C3H5N9O4 (P21/m): theory against experiment

Volume
- calculated, r²SCAN+rVV10: 9.17 Å³/atom
- experiment: 9.85 Å³/atom (296 K, diffraction)